Calculated properties

Ba2Ta15O32 (space group R-3) was studied in DFT (r2SCAN), where its formation energy per atom equals -3.01 eV atom⁻¹.
CuMg2V2O8 (space group P21/c) was studied in HSE06, on the structure from r2SCAN+U, where its high-frequency dielectric constant ε_∞ equals 3.86.
MgGaTi(PO4)3 (space group R3c) was studied in r2SCAN+U, where its fully quasiharmonic direction-averaged coefficient of linear thermal expansion at 300 K (r²SCAN+U) equals 3.4 ppm/°C, its degree of cancellation of the positive thermal expansivity contribution by negative-γ phonon modes at T = 300 K (Hubbard-corrected r2SCAN) equals 30 %, its lowest eigenvalue α_min of the thermal expansion tensor (r2SCAN+U, T = 300 K) equals 0.5 ppm/°C and its largest principal coefficient of thermal expansion α_max at 300 K from r2SCAN+U equals 9.0 ppm/°C.
Cu2CdSiSe3S (space group Cm) (temperature: 300) was studied in Boltzmann equation in the hybrid HSE06, where its mean phonon thermal conductivity at 300 K from Boltzmann transport with the HSE06 hybrid functional equals 3.26 W m-1 K-1, its lattice thermal conductivity along the least conductive direction at 300 K (BTE, HSE06) equals 2.96 W m-1 K-1, its κ_L anisotropy (max/min) at 300 K from the HSE06 phonon BTE equals 1.16, its mean relative phonon linewidth at 300 K (BTE, HSE06) equals 3.52 % and its off-diagonal fraction κ_OD/κ_L at 300 K from phonon Boltzmann transport at the HSE06 level equals 3.27 %.
Within hybrid DFT (HSE06), ordered Mg0.5Hg0.5Se0.5S0.5 (space group P3m1) is found to have a theoretical band gap of 1.51 eV.
Within DFT (r2SCAN), Ta5Mo3 (space group P4/mmm) is found to have an average volume per atom of 16.9 Å³ per atom.
Within DFT (r2SCAN), YScV2O8 (space group I-4m2) is found to have a K_0 of 149 GPa.
Within r2SCAN+rVV10, CuIn2AsS2 (space group Cm) is found to have a K_0 of 67 GPa.
The (001) surface of MgCd2ZnTe4 (space group I-4) was studied in r2SCAN+rVV10, where its specific surface energy equals 0.55 J/m^2.
La5AlTe4 (space group I4/m) was studied in DFT (r2SCAN), where its net spin moment equals 0.00 μB per atom.
ordered Hg0.75Zn0.25Se (space group I-42m) was studied in hybrid DFT (HSE06), where its theoretical band gap equals 0.39 eV.
full-Heusler Co2FeGe was studied in revTPSS, where its formation energy per atom equals -0.25 eV atom⁻¹. When it is measured, the formation enthalpy is -46.39 kJ/mol (powder, 298 K, high-temperature direct synthesis calorimetry).